DFT results

formula & space group & case & theory & remark & result & observed \\
\hline
CuCo2Sn2 & Pmma & - & DFT (PBEsol) & - & magnetization M 0.1 Bohr magnetons per atom & - \\
C4HN5 & P2_1/c & - & optPBE-vdW & - & electron band mass 2.64 mₑ & - \\
V2Ti2O7 & C2/m & - & hybrid DFT (HSE06) & - & largest local magnetic moment (spin contribution) 1.861 Bohr magnetons & - \\
cubic ScPb2TaO6 & Fm-3m & at 6 gigapascals & hybrid DFT (HSE06) & - & electron band mass 0.27 mₑ & - \\
Ca2Cu2ZnO2S2 & I4/mmm & +1.5% (100) biaxial strain & DFT (PBEsol) & - & electron band mass 0.21 mₑ & - \\
Hg3Zn3SSe5 & P3m1 & +1.2% biaxial strain in the (0001) plane & Stillinger-Weber (force field) & - & volume per atom 25 Å^3/atom & - \\
Cr4AlGa & P4/nmm & - & DFT (PBEsol) & - & enthalpy of formation -0.1 eV/atom & - \\
NaPrRuH6 & F-43m & - & SevenNet-0 (machine-learned potential) & - & enthalpy of formation -0.5 eV/atom & - \\
InGa3N4 & R3m & - & DFT (PBEsol) & - & volume per atom 12 Å^3/atom & - \\
Zr4Fe7Ge6 & Im-3m & - & DFT (PBEsol) & doubtful & N(E) within ~0.4 eV of EF 0.774 states/eV per atom; DOS spin polarization near EF -32.24 %; largest local magnetic moment (spin contribution) 1.072 Bohr magnetons & - \\
Mn2FeCoNi2 & P3m1 & - & PBEsol+DMFT & - & maximum PM-phase persistent d-shell moment 3.467 Bohr magnetons; maximum short-time (τ = 0) d-shell moment 3.639 Bohr magnetons & - \\
CrMn2Al5 & I4/mmm & - & DFT (r2SCAN) & doubtful & volume per atom 14 Å^3/atom & - \\
TaTiNb16 & C2/m & - & rev-vdW-DF2 & - & computed electronic band gap 0.0 eV & - \\
LaGaO3 & Imma & - & DFT (PBEsol) & - & computed min. direct gap 3.636 eV & LaGaO3 (Pnma): band gap = 4.4 eV \\
CaIn2Bi2 & P63/mmc & - & DFT (LDA) & - & enthalpy of formation -0.3 eV/atom & - \\
NaLiNb2S4 & P-3m1 & - & DFT (r2SCAN) & - & enthalpy of formation -1.5 eV/atom & - \\